DFT results

compound  space group  system  experimental value  functional  remark  result
TiVGe₂  R3̄m, no. 166  -  -  GGA-PBEsol  -  D(E) averaged from about 0.2 eV below to about 0.2 eV above EF 0.782 states/eV per atom; Fermi-surface average of vF 2.488 10⁵ m/s
Ba2TiSnO6  Pmm2  +1.5% biaxial strain in the (001) plane  -  GGA-PBE  -  strain energy 5.232 meV per atom; mean in-plane normal stress in the tension-positive convention 3.900 GPa
MoN  P63mc  at 8 GPa  -  r2SCAN+SOC  -  D(E) averaged from about 0.2 eV below to about 0.2 eV above EF 0.661 states/eV per atom; Fermi-surface average of vF 3.892 10⁵ m/s
HfZr2Nb2N5  Immm  +1% biaxial strain in the (001) plane  -  PET-OMat-S (machine-learned potential)  -  volume 12 Å3/atom
L12 TiZn₃  -  -  -  WC  -  D(E) averaged from about 0.2 eV below to about 0.2 eV above EF 0.777 states/eV per atom; Fermi-surface average of vF 3.673 10⁵ m/s; polycrystalline shear modulus in the Voigt-Reuss-Hill approximation 50.25 GPa; polycrystalline Young's modulus (Hill) 131.9 GPa; c11 147.4 GPa; c12 102.2 GPa
ZnTe  P6₃mc, no. 186  uniaxial [112̄0] strain of +0.75%  unstrained ZnTe (cubic, F-43m): band gap 2.26 eV (300 K)  GGA-PBEsol  -  calculated energy band gap 1.3 eV
WMoS₂Se₂  -  two-dimensional structure, +1.5% in-plane biaxial strain  -  LDA  -  ionisation energy 5.7 eV
Ti3SeS2  Cm  +1.6% uniaxial strain along [100]  -  GGA-PBEsol  -  longest S–X distance (X = first-shell neighbor) 2.542 angstrom; average lateral strain -0.300 %
Heusler FeCo₂In  Fm3̄m, no. 225  uniaxial [111] strain of -1%  -  PET-OMat-S (machine-learned potential)  -  strain energy 0.981 meV per atom; uniaxial normal stress (compression negative) -2.402 GPa
alpha-VSO₅  -  antiferromagnetic order between adjacent (100) planes  -  GGA-PBEsol  -  largest single-site spin moment (m_max) 0.964 μ_B; total energy referenced to the ferromagnetically initialised calculation 2.81 meV per V atom
RhCuAl₂  P4/mmm, no. 123  -  -  SevenNet-0 (machine-learned potential)  doubtful: it relaxed to a cell whose proportions differ from the given one's by over 8%  wavenumber of the lowest-lying optical phonon at the Brillouin zone centre (negative if imaginary) 97.41 cm-1
ZrMoMn₂Ru₄  R3̄m, no. 166  (0001)-plane biaxial strain: +1.5%  -  LDA  -  magnetic moment per atom 1.0 Bohr magnetons per atom
Pb₂HfTiO₆  P4/mmm, no. 123  P4/mmm before relaxation  -  GGA-PBE  -  volume 14 Å3/atom
WP  P6₃/mmc, no. 194  relaxed at 2.5 GPa from wurtzite  -  RPBE  doubtful: it includes the strain energy of another functional's geometry  enthalpy difference with respect to the WC-type structure 714.3 meV per atom
rhombohedral Sb  R-3m  -  C44 39.5 GPa (α-As type), Poisson's ratio 0.25 (α-As type), longitudinal speed of sound 3.4 km/s (solid, probably near melting point), transverse speed of sound 1800 m/s, or 1.8 km/s (295 K), Debye temperature 200 K (0 to 300 K, approximate value)  GGA-PBE  -  c44 28.89 GPa; Poisson's ratio (Voigt–Reuss–Hill average) 0.218; polycrystalline longitudinal sound velocity 3.225 km/s; transverse acoustic velocity vT in polycrystalline form 1.936 km/s; θD from the mean sound velocity 201.2 K
SnO₂  C2/c, no. 15  -  SnO2 (P42/mnm): band gap 3.6 eV (n-type)  rev-vdW-DF2  -  calculated minimum direct energy gap 1.103 eV
VSe₂  -  two-dimensional structure, uniaxial Δa/a0 = -1%, with a the shortest lattice vector  -  GGA-PBEsol  not the ground state  E_vac − EF 5.0 eV
H-LaBO₃  -  uniaxial [001] strain of +1%  LaBO3 (P21/m): a = 6.348, b = 5.084, c = 4.186 Å (diffraction, on the paper's own axes); unstrained LaBO3 (high-temperature monoclinic, P21/m): density 5.06 g/cm³ (directly measured density)  GGA-PBE  -  unit-cell parameter a 4.180 angstrom; unit-cell edge length b 5.128 angstrom; c 6.493 angstrom; calculated density 4.982 g/cm3; average distance from each atom to its closest neighbor 1.588 angstrom; distance from oxygen to the closest atom in its first coordination shell 1.381 angstrom
AuBNBr  P3m1, no. 156  -  -  rev-vdW-DF2  -  volume 16 Å3/atom
InBAs₂  P4̄m2, no. 115  (001)-plane biaxial strain: +3%  -  LDA  -  wavenumber of the lowest-lying optical phonon at the Brillouin zone centre (negative if imaginary) 80.18 cm-1
cubic perovskite SrHfO₃  -  -  SrHfO3 (Pnma): formation enthalpy -426.26 kcal/mol (298 K)  SevenNet-0 (machine-learned potential)  -  formation energy from the elements -3.4 eV atom⁻¹
SnSe  -  two-dimensional structure  -  PET-OMat-S (machine-learned potential)  -  wavenumber of the lowest-lying optical phonon at the Brillouin zone centre (negative if imaginary) 44.57 cm-1
Ag₅Ge₂  R3̄m, no. 166  (101̄0)-plane biaxial strain: -0.5%  -  GGA-PBEsol  -  volume 18 Å3/atom
Ti₄CN₃  Cmmm, no. 65  -  -  LDA  -  volume 9 Å3/atom